DFT results

r²SCAN predicts that TiMoCN (R3m, No. 160) has a bulk modulus of 309 GPa.

rev-vdW-DF2 predicts that ordered NI0.5Br0.5O3 (P1, No. 1) has an E_f of -0.23 eV per atom.

r²SCAN predicts that HgGa2GeP4 (I-4, No. 82) has a volume per atom of 21.3 Å^3/atom.

r²SCAN predicts that Tl2O3 (thallium(III) oxide) (Pmma, No. 51) has a volume per atom of 15.0 Å^3/atom. In the lab, Tl2O3 (Ia-3) shows a volume of 14.65 Å³/atom (diffraction).

HSE06 predicts that gamma-calcium orthogermanate has a computed minimum vertical gap between the valence and conduction bands of 5.55 eV.

r2SCAN+rVV10 predicts that Li2CdAs2 (P63mc, No. 186) has an E_f of -0.43 eV per atom.

PBE predicts that Pt5InAs (P4/mmm, No. 123) has a theoretical density of 16.42 g/cm^3, a cohesive energy (E_coh) of 5.04 eV per atom and a N(EF) of 0.15 per eV per atom.

r2SCAN+rVV10 predicts that PtI2 (platinum(II) iodide) (R-3, No. 148) has a theoretical density of 6.69 g/cm^3 and a cohesive energy (E_coh) of 3.09 eV per atom. When PtI2 (P21/c) is measured, the density is 7.65 g/cm³. When PtI2 (phase not stated) is measured, the cohesive energy is 2.87 eV per atom (heats of formation).

r²SCAN gives Fe8Co7Cu (Pm-3m, No. 221) a largest atomic magnetic moment of 3.07 Bohr magnetons, a saturation magnetization of 2.32 T, an absolute DOS spin polarization at EF of 18 % and a min(E_non-FM) − EFM of 227 meV per magnetic atom.

r2SCAN+rVV10 gives Na2CdSe2 (P-4m2, No. 115) a theoretical density of 4.35 g/cm^3, an energy relative to the most stable decomposition products of 37 meV per atom and a cohesive energy (E_coh) of 2.84 eV per atom.

r2SCAN+rVV10 predicts that Rb2Pt3O8 (Pmma, No. 51) has an E_f of -0.90 eV per atom.

r²SCAN gives Mg2Ir2Si (C2/c, No. 15) (no spin) a G of 49 GPa and a Young's modulus of 130 GPa.